Simulation summary

According to DFT (PBEsol), NbHfC2 (P-3m1) has an atomic volume of 12 A^3/atom. According to WC, AgW3 (Cmmm) has an atomic volume of 16 A^3/atom. At the DFT-LDA level, RuO2 (P42/mnm) (+2.25% uniaxial strain along [110]) shows an atomic volume of 10 A^3/atom. Experiment gives unstrained RuO2 (P42/mnm) a volume of 10.45 Å³/atom (diffraction). According to r2SCAN meta-GGA, TiH2 (P42/mnm) has an atomic volume of 8 A^3/atom. Measurements on TiH2 (Fm-3m) find a volume of 7.42 Å³/atom (diffraction). According to DFT (PBEsol), cubic TiC (-0.8% equibiaxial strain in (001)) has an atomic volume of 10 A^3/atom. As measured, unstrained TiC (Fm-3m) has a volume of 10.13 Å³/atom (diffraction). According to GFN1-xTB (tight binding), w-BN (P63mc) (at 2.5 GPa) has an atomic volume of 6 A^3/atom. Measurements on BN (F-43m) at ambient pressure find a volume of 5.91 Å³/atom (diffraction). According to CHGNet 0.3.0 (machine-learned potential), beta-AgI (under 1 GPa) (remark: doubtful: it relaxed to a cell whose proportions differ from the given one's by over 8%) has an atomic volume of 35 A^3/atom. Measurements on AgI (P63mc) at ambient pressure find a volume of 34.03 Å³/atom (diffraction). At the DFT (PBE) level, B20 OsSi shows an atomic volume of 14 A^3/atom. Experiment gives it a volume of 13.22 Å³/atom (diffraction).